Simulation summary

CdZn3Se4 (#215)
functional: a model fitted to full electron-phonon transport (PBEsol, on bands fitted to HSE06's)
peak directionally averaged thermoelectric power factor for electrons, predicted by a model fit to full matrix elements: 5.4 μW/(cm K²)

rhombohedral BiFeO3 (R3c), temperature: 300, mass of: Bi, mass: 45.0
functional: Boltzmann equation in r²SCAN+U, with Bi's mass set to 45
mean relative phonon linewidth at 300 K (BTE, r2SCAN+U, one element's mass changed): 5.12 %
off-diagonal fraction of the phonon thermal conductivity at 300 K in an r2SCAN+U BTE calculation with the mass of one atomic species changed: 16.30 %
4ph share of the total scattering rate of heat-carrying phonons at 300 K (r2SCAN+U phonon BTE, mass substitution on one element): 9.9 %
phonon mean free path at 50% cumulative lattice thermal conductivity at 300 K (BTE, r2SCAN+U, one element's mass changed): 29.8 nm

Sr2Cu3O5 (#65)
functional: r²SCAN+U
highest magnetic moment on any atom: 0.58 Bohr magnetons
magnetisation μ_0M: 0.00 T
lowest energy among non-FM spin configurations, referenced to FM: -148 meV per magnetic atom

D022 VNi3
functional: phonons alone in PBEsol, at 300 K
electron mean free path at 300 K: 9.3 nm

6H-SrMnO3 (P63/mmc)
functional: DFT (r2SCAN)
magnetic moment per atom: 0.00 μ_B/atom

Co4MnS8 (#12)
functional: DFT (r2SCAN)
density: 4.48 g/cm3
energy relative to competing phases: 57 meV atom⁻¹
E_coh: 4.05 eV per atom
DOS at E_F: 0.37 per eV per atom

stannite CuZn2GaS4
functional: r²SCAN+rVV10
highest principal lattice thermal conductivity (LTC) at 300 K from an r2SCAN phonon BTE calculation: 18.31 W m⁻¹ K⁻¹
κ_L enhancement of the isotopically pure crystal over natural abundance at 300 K in r2SCAN with van der Waals interactions: 1.91 %

BaSbO2Cl (#63)
functional: a photodiode's simulation (drift-diffusion, with HSE06's gap and carriers and r²SCAN+rVV10's spectrum)
remark: for evenly absorbed light, since the calculation absorbs none
photodetector bandwidth: 1.78 GHz
saturation current density J_sat: 983.1 A/cm²

Zr5Sb3O(10-12) slab (#193)
functional: DFT (PBEsol)
work function: 3.68 eV

La5AsS4 (#139)
functional: r²SCAN with the coupling to phonons
r2SCAN Sommerfeld coefficient: 14.89 mJ/(mol K²)

Zr2Ni2Cu (Immm)
functional: r²SCAN, for the best-conducting or the mean polarisation
remark: above a zero of ε1 at 2.04 eV that is too damped to count
lowest plasmon energy for the most conductive or the average polarisation: 14.96 eV

Ca3N2 (#206), temperature: 300, grain: 20
functional: Boltzmann equation in PET-MAD, on a structure that the potential relaxed and DFT didn't
average phonon thermal conductivity at 300 K from Boltzmann transport with an ML potential: 5.45 W m⁻¹ K⁻¹
MLIP-BTE lattice thermal conductivity κ_L in the best-conducting direction at 300 K: 5.45 W m⁻¹ K⁻¹
κ_L along the lowest-κ direction at 300 K (MLIP, BTE): 5.45 W m⁻¹ K⁻¹
κ_L,max/κ_L,min at 300 K (MLIP, BTE): 1.00
average isotopically pure lattice thermal conductivity at 300 K (BTE, machine-learning potential): 5.47 W m⁻¹ K⁻¹
mean frequency-normalised phonon linewidth at 300 K from MLIP-based Boltzmann transport: 2.40 %

Pr3Mo2N6(103) slab (#139)
functional: DFT (r2SCAN)
work function: 2.83 eV

MgZnO2 (P3m1)
functional: r²SCAN, from the elastic constants
compressional wave speed in the polycrystal: 6.81 km/s
transverse elastic wave velocity v_t of the polycrystalline material: 3.29 km/s
Debye characteristic temperature from elastic data: 484 K

Hf3CN2 (#71)
functional: DFT (r2SCAN)
cell volume per atom: 11.9 Å3/atom

BaCd2O3 (#71)
functional: DFT (r2SCAN)
bulk modulus: 103 GPa

GaP
functional: r²SCANh
cell volume per atom: 20.2 Å3/atom
observed: volume 20.24 Å³/atom (diffraction)

YAg4Al2(101) slab (#139)
functional: DFT (r2SCAN)
surface energy: 1.20 J/m^2

HgSn3SbAs(210) slab (#11)
functional: r²SCAN+rVV10
work function: 4.11 eV

Nd2Ga2Ge (#63)
functional: DFT (r2SCAN)
E_f: -0.87 eV per atom

La3TiO(100) slab (#221)
functional: DFT (PBEsol)
surface energy: 0.93 J/m^2

SrNi2F6 (#162)
functional: hybrid DFT (HSE06)
calculated minimum direct band gap: 6.34 eV

Sm3Hg8 (#166)
functional: r²SCAN+rVV10, for the best-conducting or the mean polarisation
lowest plasmon energy for the most conductive or the average polarisation: 12.10 eV

Pm2S3 (#167)
functional: DFT (r2SCAN)
cell volume per atom: 27.7 Å3/atom

TlYP2Se6 (#4)
functional: hybrid DFT (HSE06)
calculated minimum direct band gap: 2.34 eV

C8N2F4(101) slab (#19)
functional: r²SCAN+rVV10
surface energy: 0.17 J/m^2

half-Heusler ZrIrAs
functional: DFT (r2SCAN)
highest principal lattice thermal conductivity (LTC) at 300 K from an r2SCAN phonon BTE calculation: 12.48 W m⁻¹ K⁻¹

ScHf3N4 (#221)
functional: DFT (r2SCAN)
charge-current spin polarization P_j (majority spin positive): 0.00 %
minimum plasma frequency over all directions: 8.02 eV
ħω_p (largest principal component): 8.02 eV
ρ × λ: 8.3 10⁻¹⁶ Ω m²
resistivity–mean free path product along the most favorable axis: 8.3 10⁻¹⁶ Ω m²
worst-axis ρλ product: 8.3 10⁻¹⁶ Ω m²

Mg2ZnP2 (P3m1)
functional: r²SCAN+rVV10
highest principal lattice thermal conductivity (LTC) at 300 K from an r2SCAN phonon BTE calculation: 2.53 W m⁻¹ K⁻¹

monoclinic Sr2CaWO6
functional: r²SCAN+rVV10
calculated E_gap: 3.59 eV
observed: band gap 3.6 eV (powder, diffuse reflectance)

BaSbSe2F (#2)
functional: a photodiode's simulation (drift-diffusion, with HSE06's gap and carriers and r²SCAN+rVV10's spectrum)
bandwidth-efficiency product: 0.00 GHz

BaYCuS3(011) slab (#63)
functional: DFT (r2SCAN)
surface energy: 0.58 J/m^2